Simulation summary

When Ni1 O6 Pa2 (P4_2/mnm, no. 136) is calculated with derived from a Pourbaix diagram (r²SCAN+U, with tabulated energies of ions and oxides), the maximum Pourbaix decomposition energy per Ni atom at pH 0 from 1.23 to 1.8 V is 1.93 eV.